DFT results

Q: What does r2SCAN give for diopside (CaMgSi2O6)?
A: The ratio of bulk modulus to shear modulus is 1.57, the compressional wave velocity is 8.08 km s⁻¹, the transverse sound velocity is 4.74 km s⁻¹, the v_m is 5.26 km s⁻¹, the T_D is 704 K and the κ_min is 2.0 W m⁻¹ K⁻¹.
In experiments on it, the longitudinal speed of sound is 8 km/s (diopside, single crystal, average over directions, extrapolated from high pressure to atmospheric, natural crystal, ultrasonic pulse), the transverse speed of sound is 4.39 km/s (diopside), the mean speed of sound is 4.989 km/s (measured elastic constants) and the Debye temperature is 668 K (single crystal, from elastic constants, mean sound speed from measured single-crystal elastic constants).